crystal, symmetry, case, method, result, experiment
cubic Hg3BeTe4 (mercury beryllium telluride), P-43m, -, QSGW, calculated VBM–CBM gap 1.18 eV, -
zirconium tin carbide MAX phase, -, -, DFT (r2SCAN), r2SCAN superconducting coherence length in the clean limit 5236 nm; London magnetic penetration depth of the defect-free crystal from r2SCAN 47 nm; λep⟨(ħω)²⟩ with the r²SCAN functional 325 meV²; ω_log (r2SCAN) 19.8 meV, -
wurtzite gallium phosphide, P6_3mc, -, DFT (r2SCAN), calculated VBM–CBM gap 1.73 eV, "GaP (P63mc): band gap 2.19 eV (nanostructure, film, 10 K, photoluminescence excitation)"
manganese aluminum boride MAB phase, -, "double counting: fixed, bands: r2scan, kelvin: 600, wavelength: 5000", r²SCAN+DMFT at 600 K with a fixed double counting, PM-phase bandgap Eg in the DMFT calculation of optical spectra 0.0 eV; R(5000 nm) from DMFT 80 %; absorption coefficient at a wavelength of 5000 nm from dynamical mean-field theory 19.6 per μm; optical spectral weight ratio SW_DMFT/SW_band (0.5 eV cutoff) 85 %; solar absorptivity of the planar metal surface from dynamical mean-field theory 51.3 %; DMFT-calculated visible light transmission (VLT) through a 10 nm metal layer 30 %, "Mn2AlB2 (Cmmm): band gap 0 eV (metallic, no gap)"